With PET-MAD-S 1.6 (machine-learned potential), we obtain for Li2GaAlTe4 in I-4 an E_form of -0.82 eV/atom.

With MACE-MPA-0 (machine-learned potential), we obtain for O6Pb2SnTa in Fm-3m, cubic an E_form of -1.85 eV/atom.

Calculations on SnGe2SiO8 in Imm2 with vdW-DF-C09 yield a hole effective mass m_h* harmonically averaged over directions of 1.328 m_e.

With DFT (PBEsol), we obtain for Hf2Se6Ti in Immm, orthorhombic a calculated VBM–CBM gap of 0.00 eV.

With PET-OMat-S (machine-learned potential), we obtain for ordered W0.75Mo0.25O3 in Pmm2, orthorhombic (-4.5% (001) biaxial strain) an average volume per atom of 13.9 Å³/atom.

With DFT (PBE), we obtain for 2H-silicon carbide in P63mc, hexagonal (pressure: 10 GPa) a calculated smallest direct gap of 4.022 eV. In experiments on SiC (cubic, F-43m) at ambient pressure, the smallest direct gap is 6.0 eV (300 K).

Calculations on Be4TiV in F-43m, cubic (+2.4% (110) biaxial strain) with CHGNet 0.3.0 (machine-learned potential) yield an elastic strain energy of 8.826 meV/atom and an average of the two in-plane principal stresses (tension taken as positive) of 5.714 GPa.

Calculations on ordered ZnS0.5Te0.5 in R3m, rhombohedral (uniaxial [0001] strain of +2.25%) with DFT (r2SCAN) yield an elastic strain energy of 3.500 meV/atom and a uniaxial stress (tension positive) of 2.296 GPa.

With PET-OMat-S (machine-learned potential), we obtain for MoO6Te in P4/mbm, tetragonal an average volume per atom of 13.4 Å³/atom.

Calculations on GeHf3O8 in Cmmm, orthorhombic (pressure: 12 GPa) with LAK yield a m_e* of 0.76 m_e.

With r2SCAN+D3(BJ), we obtain for As5SbSe2Te7 in P3m1, trigonal an average volume per atom of 27.5 Å³/atom.

Calculations on alpha-LiFeO2-type lithium indium oxide (+2.4% (001) biaxial strain) with DFT (PBE) yield a calculated VBM–CBM gap of 2.04 eV. Experiment gives unstrained LiInO2 (tetragonal, I41/amd) a band gap of 4.0 eV (powder, UV-vis diffuse reflectance).

With DFT (r2SCAN), we obtain for MoNi in P4/mmm, tetragonal (-0.8% (001) biaxial strain) a density of electronic states g(E) within roughly 0.2 eV on either side of the Fermi level of 1.016 states/eV per atom, a Fermi velocity averaged over the Fermi surface of 4.067 10⁵ m/s, an elastic strain energy of 1.881 meV/atom and an average of the two in-plane principal stresses (tension taken as positive) of -2.087 GPa.

With DFT (PBEsol), we obtain for C14 Fe2Ti (-4.5% (0001) biaxial strain) a unit-cell parameter a of 4.447 Å, a c-axis lattice parameter of 7.955 Å, a theoretical density of 7.778 g/cm³, an average nearest-neighbor distance of 2.362 Å, a shortest Ti–X distance (X in the first shell) of 2.626 Å and a distance from titanium to the furthest atom in its first coordination sphere of 2.873 Å. Measurements on unstrained Fe2Ti (MgZn2 type, P63/mmc) find a = 4.787, c = 7.815 Å (X-ray diffraction).

Calculations on Zr2SnSiO8 in I-4m2 (+2% biaxial strain in the (001) plane) with HSE06@PBE yield a calculated VBM–CBM gap of 5.10 eV.

With HSE06@PBE, we obtain for ordered Sn0.5Ge0.5Se0.5Te0.5 in Pmn21, orthorhombic (uniaxial [001] strain of -1%) a calculated VBM–CBM gap of 0.54 eV.

With LAK, we obtain for CInScTa in P-6m2, hexagonal a calculated VBM–CBM gap of 0.00 eV.

Calculations on eskolaite (chromium(III) oxide) (pressure: 10 GPa) with SevenNet-0 (machine-learned potential) yield an average volume per atom of 9.8 Å³/atom. Experiment gives Cr2O3 (R-3c) at ambient pressure a volume of 9.64 Å³/atom (diffraction).

Calculations on Cs2PdBr4 in P4/mmm with DFT (PBEsol) (remark: without LO-TO splitting) yield a highest-frequency Γ mode without LO–TO splitting of 252 1/cm.

Calculations on ordered AlAs0.5Sb0.5 in P-4m2, tetragonal with DFT (PBEsol) (remark: without LO-TO splitting) yield a highest-frequency Γ mode without LO–TO splitting of 356 1/cm.

Calculations on Ruddlesden-Popper Sr2TiO4 in I4/mmm (-1.5% biaxial strain in the (100) plane) with DFT (PBEsol) yield an average volume per atom of 13.1 Å³/atom. Experiment gives unstrained Sr2TiO4 (I4/mmm) a volume of 13.58 Å³/atom (diffraction).

Calculations on famatinite Cu3S4Sb ((001) in-plane biaxial strain of +1.5%, no out-of-plane cell relaxation) with DFT (PBEsol) yield an elastic strain energy of 4.147 meV/atom and an average of the two in-plane principal stresses (tension taken as positive) of 2.430 GPa.

With DFT (PBE), we obtain for face-centered cubic palladium a C44 of 63.72 GPa. Measurements on it find a C44 of 71.37 GPa (single crystal, 293 K, ultrasonic).

With CHGNet 0.3.0 (machine-learned potential), we obtain for LaAu2 in P6/mmm a lowest zone-center optical phonon frequency (negative if imaginary) of 13.46 1/cm.

Calculations on NbSn3S8 in Cmmm (at 1.5 GPa) with DFT (r2SCAN) yield a unit-cell parameter a of 9.223 Å, a unit-cell parameter b of 12.71 Å, a c-axis lattice parameter of 4.479 Å, a theoretical density of 4.464 g/cm³, an average nearest-neighbor distance of 2.510 Å and a ⟨d⟩ from the Nb site to its 8 NNs of 2.501 Å.

Calculations on GaO3Y in R32, rhombohedral with MACE-MPA-0 (machine-learned potential) (remark: without LO-TO splitting) yield a highest-frequency Γ mode without LO–TO splitting of 601 1/cm.

With DFT (PBE), we obtain for ordered Hf0.5Zr0.5O2 in Pmmn, orthorhombic a unit-cell parameter a of 3.605 Å, a unit-cell parameter b of 3.606 Å, a c-axis lattice parameter of 10.51 Å, a theoretical density of 8.113 g/cm³, an average nearest-neighbor distance of 2.071 Å and a shortest Zr–X distance (X in the first shell) of 2.076 Å.

Calculations on Hg2SeTe6Zn5 in Imm2, orthorhombic with DFT (r2SCAN) yield a hole effective mass m_h* harmonically averaged over directions of 0.367 m_e.

Calculations on CaMnN2 in P63/mmc, hexagonal (opposite spins on successive (0001) layers) with rSCAN (remark: doubtful: it includes the strain energy of another functional's geometry) yield a total energy relative to the ferromagnetically initialized calculation of -7.02 meV per Mn atom.

Calculations on Cd3Mg4O7 in R-3m, rhombohedral with DFT (r2SCAN) yield a m_e* of 0.29 m_e.

With WC, we obtain for bromargyrite (silver(I) bromide) a hole effective mass m_h* harmonically averaged over directions of 0.496 m_e. When it is measured, the hole mass is 0.79 m_e (single crystal, polaron mass; one of two values from band anisotropy, cyclotron resonance).

With DFT (PBEsol), we obtain for ordered Cd0.25Zn0.75O in Pm, monoclinic an E_form of -1.35 eV/atom.